Mg$_{2}$RuGa$_{3}$ (R$\bar{3}$m, No. 166) / LDA / formation enthalpy -0.32 eV per atom
BaAgI$_{3}$ (C2/m, No. 12) / r²SCAN / average high-frequency dielectric constant 4.040 / polarization-averaged long-wavelength refractive index 2.010
SnPbCl$_{4}$ (P$\bar{1}$, No. 2) / GGA-PBEsol / electron effective mass m* 0.61 mₑ
ZrTaN (P4/nmm, No. 129) / r²SCAN / resistivity ρ at 300 K 21.6 μΩ·cm
B2 RuAl, -4.5% strain along [111], no Poisson relaxation / r²SCAN (remark: without LO-TO splitting) / highest phonon wavenumber at q = 0 (without LO–TO splitting) 399 cm⁻¹
LiRuAs$_{2}$O$_{6}$ (R3, No. 146) / SevenNet-l3i5 (machine-learned potential) (remark: not the ground state; doubtful) / formation enthalpy -1.14 eV per atom
CeSnO$_{4}$ (P4/mmm, No. 123), (1+1) SL / mTASK / electron effective mass m* 0.45 mₑ
MgTaRu$_{2}$ (Fm$\bar{3}$m, No. 225) / SG4 / density of electronic states g(E) within roughly 0.2 eV on either side of the Fermi level 0.762 states/eV per atom / avg. Fermi velocity v$_{F}$ 4.061 10⁵ m/s
SnSe$_{2}$ (Fdd2, No. 43) / PBEsol+D3(BJ) / calculated E$_{g}$ 1.00 eV; vs expt.: SnSe2 (phase not stated): band gap = 1.0 eV (single crystal, indirect)
SnGe$_{2}$ (Imm2, No. 44) / r2SCAN+SOC / volume per atom 26.7 A^3/atom
MoPt2-type VPt$_{2}$, +2% biaxial (001) strain at constant perpendicular cell length / mBEEF / density of electronic states g(E) within roughly 0.2 eV on either side of the Fermi level 0.683 states/eV per atom / avg. Fermi velocity v$_{F}$ 4.693 10⁵ m/s / strain energy E$_{s}$ 22.34 meV atom⁻¹ / average in-plane normal stress (+ tensile, − compressive) 11.80 GPa
CaPtAgGe$_{2}$ (F222, No. 22), using the SrPtAgGe$_{2}$ cell parameters / r²SCAN / lowest ω$_{opt}$(Γ) (< 0 if imaginary) 27.57 cm⁻¹
CaZn$_{2}$P$_{2}$ (P$\bar{3}$m1, No. 164) / GGA-PBEsol / volume per atom 18.4 A^3/atom; vs expt.: volume = 19.31 Å³/atom (diffraction)
ordered Ba$_{0.8}$Ca$_{0.2}$Te (I4/mmm, No. 139) / HSE / a-axis length 4.914 angstrom / length of lattice vector c 34.52 angstrom / mass per unit volume 4.890 g/cm3 / mean nearest-neighbor separation 3.377 angstrom / distance from tellurium to the closest atom in its first coordination shell 3.259 angstrom / maximum first-shell Te–neighbour separation r$_{max}$ 3.580 angstrom
NaGaSiO4 (I-4) / DD-r2SCANH / calculated smallest direct gap 8.569 eV
BaHOBr (P6$_{3}$mc, No. 186) / HSE (remark: without LO-TO splitting) / highest phonon wavenumber at q = 0 (without LO–TO splitting) 3802 cm⁻¹
LiHg$_{2}$BSe$_{4}$ (I$\bar{4}$, No. 82) / GGA-PBEsol / single-crystal elastic constant C33 64.61 GPa / single-crystal elastic constant C44 22.25 GPa / ν (Hill average) 0.328 / polycrystalline longitudinal elastic wave velocity v$_{l}$ 3.359 km/s / speed of sound (shear waves, polycrystal) 1.699 km/s / Debye temperature from elastic constants 200.8 K
W2CSi (Pmm2) / rMS-RPBEl / volume per atom 13.1 A^3/atom
Cu$_{2}$CaSiSe$_{4}$ (I$\bar{4}$2m, No. 121) / r²SCAN / calculated E$_{g}$ 1.54 eV
Cd$_{3}$HgS$_{3}$Se (Amm2, No. 38) / HSE / a-axis length 4.216 angstrom / b-axis lattice constant 8.428 angstrom / length of lattice vector c 11.91 angstrom / mass per unit volume 5.595 g/cm3 / mean nearest-neighbor separation 2.564 angstrom / mean interatomic distance between cadmium and its 4 nearest neighbouring atoms 2.580 angstrom
BaRuCdH6 (Cm) / GGA-PBEsol / volume per atom 11.7 A^3/atom
Sr$_{2}$Ag$_{2}$SeTeF$_{2}$ (P4mm, No. 99) / AM05 / volume per atom 20.8 A^3/atom
In$_{2}$Al$_{3}$As$_{2}$Sb$_{3}$ (Imm2, No. 44) / HSE / formation enthalpy -0.33 eV per atom
BaAg$_{2}$Br$_{8}$ (I422, No. 97), under uniaxial strain of +2% in the [110] direction / r²SCAN (remark: doubtful: it relaxed to a cell whose proportions differ from the given one's by over 8%) / volume per atom 34.1 A^3/atom
PtSSe (R$\bar{3}$m, No. 166) / HSE06+D3(BJ) / calculated E$_{g}$ 0.20 eV
Ba$_{2}$F$_{5}$ (Ibam, No. 72) / HSE / formation enthalpy -3.27 eV per atom
K$_{4}$Na$_{2}$AsBi (P$\bar{6}$m2, No. 187) / LDA / volume per atom 33.0 A^3/atom
BaRh$_{3}$Al$_{2}$ (P6/mmm, No. 191), using the BaRh$_{3}$Sn$_{2}$ cell parameters / HSE / calculated E$_{g}$ 0.00 eV
Ca$_{2}$Al$_{2}$Se$_{5}$ (P$\bar{3}$m1, No. 164), (0001) in-plane biaxial strain of +1% / HISS / calculated E$_{g}$ 2.10 eV
MgCdZn2Te4 (P-42m) / HSE / calculated E$_{g}$ 2.16 eV
Hf2RuRh (P4/mmm) / PET-OMat-S (machine-learned potential) / formation enthalpy -0.82 eV per atom
Li$_{2}$Pd$_{3}$Zn (P4/mmm, No. 123) / MACE-MPA-0 (machine-learned potential) / bulk modulus K 79 GPa